Computed values

Task: estimate the r²SCAN result for CuIrO2 (C2/m).
Answer: E_form -0.65 eV/atom

Q: What does r²SCAN give for Lu2Ta5V3Fe20 (I-4m2)?
A: The E_form is -0.04 eV/atom.

Task: estimate the r2SCAN+rVV10 result for ZrSnS4 (P63/mmc).
Answer: E_form -1.00 eV/atom

Q: What does r2SCAN+rVV10 give for IrO(AsO4) (Pnna)?
A: The E_form is -0.95 eV/atom.

Task: estimate the r2SCAN+rVV10 result for IrMo3Te5 (P-1).
Answer: E_form -0.27 eV/atom

Q: What does r²SCAN give for ordered W0.5Mo0.5N2 (Pmma)?
A: The E_form is -0.39 eV/atom.

Task: estimate the r2SCAN+rVV10 result for AuNbSbTe4 (Cmcm).
Answer: E_form -0.22 eV/atom

Q: What does r2SCANh give for sodium tantalate (NaTaO3) (Fd-3m)?
A: The E_form is -2.80 eV/atom.
As measured, NaTaO3 (orthorhombic perovskite, Pnma) has a formation enthalpy of -2.856 eV/atom (powder, 298 K, oxide melt solution calorimetry with thermochemical cycle).

Task: estimate the r2SCAN+rVV10 result for β-iron selenide (P4/nmm).
Answer: E_form -0.38 eV/atom
In experiments on it, the formation enthalpy is -75.3 kJ/mol (298 K).

Q: What does r²SCAN give for Ag3CuHf2O6 (P63)?
A: The E_form is -1.95 eV/atom.

Q: What does r2SCAN+rVV10 give for Ga2TeF4 (Pc)?
A: The E_form is -2.29 eV/atom.

Q: What does r²SCAN give for Sr2ZnSeO6 (P63/mmc)?
A: The E_form is -1.71 eV/atom.